Calculated properties

Formula  Case  measured  Method  Atomic volume [Å3/atom]
demicheleite-(Br) (bismuth sulfobromide)  +1.5% biaxial strain in the (100) plane  unstrained BiSBr (Pnma): volume = 26.00 Å³/atom (diffraction)  PET-OMat-S+D3(BJ) (machine-learned potential)  27.3